Simulation summary

r2SCAN+rVV10 gives Nb2HfCN2 [P3m1, #156] a calculated band-gap energy of 0.0 eV. DFT-PBE gives Sn6Ru3Mn [P-4c2, #116] a mean atomic volume of 20 Å^3/atom. DFT-PBEsol predicts that Mg3SeTe2 [P-6m2, #187] has a ρ_calc of 4.635 g/cm3, an avg. NN distance r_NN of 2.871 Å, an a-axis lattice constant of 4.030 Å, a lattice constant c of 10.37 Å and a d_avg (Mg site to first-shell neighbours) of 2.924 Å. PET-MAD-S 1.6 (machine-learned potential) gives TiZr3N4 [P4/mmm, #123] (biaxial ε_∥ = +0.75%, (001) plane) a strain energy of 2.195 meV atom⁻¹ and an average in-plane stress (tensile positive) of 3.971 GPa. HSEsol gives YLa3O6 [P3m1, #156] a calculated band-gap energy of 5.4 eV. DFT-PBEsol gives SnSiO4 [Cmmm, #65] (remark: without LO-TO splitting) an ω_max(Γ) of 826 cm-1. r2SCAN+rVV10 predicts that BiSb3S6 [R3m] has a conduction-band effective mass of 0.21 m0. DFT (LDA) predicts that Ca3F2Br4 [I4/mmm, #139] (remark: doubtful; without LO-TO splitting) has an ω_max(Γ) of 517 cm-1. rSCAN predicts that SnGeN2 [I-42d, #122] has a calculated band-gap energy of 0.0 eV. MACE-MPA-0 (machine-learned potential) predicts that sinoite (Si2N2O) (biaxial ε_∥ = +1.2%, (010) plane) has a mean atomic volume of 12 Å^3/atom. Experimentally, unstrained Si2N2O (Cmc21) has a volume of 11.76 Å³/atom (diffraction). HSE06@PBE predicts that Bi2Mg2Ca [P-3m1, #164] has a calculated band-gap energy of 1.2 eV. DFT-PBEsol gives Ti2NiS2Se2 [Cm, #8] (uniaxial ε_[100] = -3%, ε_⊥ = 0) an avg. NN distance r_NN of 2.366 Å, a minimum first-shell coordination distance d_min of S of 2.275 Å and a d_max from S to its first coordination shell of 2.477 Å. PBE+D3(BJ) gives As2Sb2S3Te3 [C2/m, #12] (remark: without LO-TO splitting) an ω_max(Γ) of 261 cm-1. DFT-PBEsol gives Zn5MgSe3Te3 [P3m1, #156] (under +1.12% shear between [11-20] and [0001]) a reciprocal of the direction-averaged inverse hole effective mass of 0.241 m0, a strain energy of 0.175 meV atom⁻¹ and a shear stress of 0.193 GPa. DFT-PBEsol predicts that SnGe5Si10 [P1] (-3.6% uniaxial strain along [010], other dimensions held) has a tension-positive uniaxial stress of -6.267 GPa. DFT-PBE gives SnSi3CGe3 [Cm, #8] (+1.5% uniaxial deformation along [010]) a d_max from Sn to its first coordination shell of 2.260 Å and an average strain perpendicular to the loading direction of -0.295 %. DFT-PBE predicts that BiMgLaSb [P4/nmm, #129] has a formation energy per atom of -0.7 eV per atom. DFT-PBE gives AlGaIn2N4 [Pm, #6] a mean atomic volume of 13 Å^3/atom. rigid-ion Morse (force field) predicts that SnZrBa2O6 [P4/mmm, #123] (-1.5% uniaxial deformation along [001]) has a strain energy of 2.959 meV atom⁻¹ and a tension-positive uniaxial stress of -4.483 GPa. DFT-PBEsol gives Tl3BrI2 [P4/mmm, #123] a lowest q = 0 optical phonon frequency ν_opt (minus sign if imaginary) of 16.40 cm-1 and a ⟨ε_∞⟩ of 7.424. DFT-HSE06 gives BaSrTi2O6 [Fm-3m] a calculated band-gap energy of 3.1 eV. In experiments on Ba0.5Sr0.5TiO3 (alloy, Pm-3m), the optical gap is 3.96 eV (film). MACE-MPA-0 (machine-learned potential) gives Ni3TeO6 [R3, #146] (biaxial ε_∥ = -2%, (0001) plane) a mean atomic volume of 10 Å^3/atom. In the lab, unstrained Ni3TeO6 (R3) shows a volume of 10.34 Å³/atom (diffraction). DFT-PBE gives PbGe5 [C2/m] (-1.5% uniaxial strain along [100]) an a-axis lattice constant of 15.59 Å, a unit-cell parameter b of 4.142 Å, a lattice constant c of 10.24 Å, a ρ_calc of 5.948 g/cm3, an avg. NN distance r_NN of 2.542 Å and a minimum first-shell coordination distance d_min of Ge of 2.453 Å. GW (G0W0 from PBEsol) predicts that Sc2MgSiO6 [P-6m2, #187] (at 3 GPa) has a calculated band-gap energy of 3.9 eV.